DFT results

When a neutral Mg vacancy in MgZnO2 (Cm) (under -2% of biaxial strain in the (10-10) plane, 32-atom cell) is calculated with SCAN, the net spin moment of the cell is 2 μB and the largest spin moment on one atom is 0.297 μB.
We ran rev-vdW-DF2 on the (100) surface of orthorhombic PdSn (thickness t = 9.1 Å) and found that its work function is 4.47 eV.
We ran PBEsol on the (001) surface of bcc Fe (thickness t = 7.0 Å) and found that its work function is 3.99 eV. Experiment gives it a work function of 4.67 eV ((001) face).
When a neutral Al vacancy (site 1 of 2) in ScGaAl2O6 (R3) (40-atom cell) is calculated with LDA, the net spin moment of the cell is 3 μB and the largest spin moment on one atom is 0.284 μB.
When Ga3V3N8 (Pm, No. 6) is calculated with LDA, the theoretical widest gap near the Fermi level is 0.576 eV and the theoretical gap between filled and empty levels is 0.576 eV.
When a two-dimensional crystal of orthorhombic As (1 monolayer) is calculated with PBE+D3(BJ), the mean distance to the nearest neighbour is 2.471 Å, the height between the outermost atoms is 2.413 Å, the lattice constant a is 3.732 Å and the lattice constant b is 4.441 Å.
When the (100) surface of Fe2AlB2 MAB phase (thickness t = 4.3 Å) is calculated with PBEsol, the surface energy is 3.30 J/m2.
When the (100) surface of GeSi2C2Sn (Imm2) (9.3 Å film) is calculated with rev-vdW-DF2, the work function is 4.50 eV.
We ran SevenNet-0 (machine-learned potential) on a neutral scandium-site vacancy (V_Sc) in ScIn2GaN4 (P3m1, No. 156) (32-atom cell, μi = μi(pure element)) and found that its formation energy is 9.07 eV.
We ran PET-OMat-S (machine-learned potential) on CsRbCd2Br6 (Fm-3m, No. 225) and found that its elastic Debye temperature is 160.7 K.
When a palladium substitutional on ruthenium (Pd_Ru) in RuCo3GeSi3 (R3, No. 146) (site fraction 1/4) is calculated with PBE, the lattice constant a is 6.430 Å, the lattice constant c is 8.018 Å, the mean distance from the doped site to its 13 nearest neighbours is 2.650 Å and the change in volume per atom is 0.203 %.
When the (110) surface of fcc Cu (thickness t = 11.3 Å) is calculated with LDA, the theoretical band gap is 0.00 eV. Experiment gives bulk Cu (Fm-3m) a band gap of 0 eV (a metal, no gap).
When a neutral Cd interstitial in Cd3S2Se (P3m1) (36-atom cell, from the pure elements) is calculated with PET-OMAD-S (machine-learned potential), the formation energy is 1.90 eV.
We ran LDA on Cs8Mg4SbAs3I4 (P1, No. 1) and found that its formation energy is -0.94 eV/atom.
We ran PBEsol on an yttrium substitutional on europium (Y_Eu) in EuF2 (Fm-3m, No. 225) (dopant: Y, 12.5%) and found that its lattice constant a is 5.731 Å, its mean distance from the doped site to its 8 nearest neighbours is 2.285 Å and its change in volume per atom is -0.991 %.
We ran LDA on NaCl-type CaTe and found that its volume is 30.2 Å³/atom. Experimentally, it has a volume of 31.93 Å³/atom (diffraction).
When HfZrTi2S8 (P2/m) is calculated with LDA, the theoretical gap between filled and empty levels is 0.000 eV.
We ran LDA on Al5GaN4P2 (P31m) and found that its electron effective mass is 0.22 m_e.
When Zr3GeO8 (I-42m, No. 121) is calculated with PBEsol, the volume is 10.8 Å³/atom. Experiment gives it a volume of 10.91 Å³/atom (diffraction).
We ran SevenNet-l3i5 (machine-learned potential) on a neutral Ti vacancy in Hf2TiNb3N6 (P3m1) (48-atom cell, from the pure elements) and found that its formation energy is 3.64 eV.
We ran r2SCAN on Cd6SnSb (P4/mmm, No. 123) (remark: doubtful) and found that its density of states within about 0.4 eV of the Fermi level is 0.405 states/eV per atom.
We ran PET-OMat-S (machine-learned potential) on In2Al5 (C2/m, No. 12) (remark: without LO-TO splitting) and found that its highest zone-center phonon is 330 cm-1.
When the (11-20) surface of TiS (P-6m2) (4.9 Å film) is calculated with r2SCAN+rVV10, the density of states within about 0.2 eV of the Fermi level is 0.916 states/eV per atom.
When a cadmium substitutional on gallium (Cd_Ga) in GaN (P63mc, No. 186) (+4.5% (0001) epitaxial strain, dopant fraction 1/18) is calculated with PBE (remark: doubtful: the moment doesn't fit the electron count, so bands are partly filled on this k-mesh), the net spin moment of the cell is 0.781 μB and the largest spin moment on one atom is 0.161 μB.